Calculated properties

crystal; space group; case; theory; calculated band gap [eV]; experimental value
ZrTiO4; P21/m; -; DFT (PBEsol); 3.09; ZrTiO4 (alloy, Pbcn): band gap = 3.65 eV (diffuse reflectance at room temperature)
WTiO5; Amm2, No. 38; (010) plane strained biaxially by +2.4%; vdW-DF; 0.00; -
Ca2NCl; R-3m, No. 166; under uniaxial strain of -3% in the [0001] direction; DFT (PBE); 2.25; -
AlYO3; R-3c, No. 167; -; LAK; 5.89; -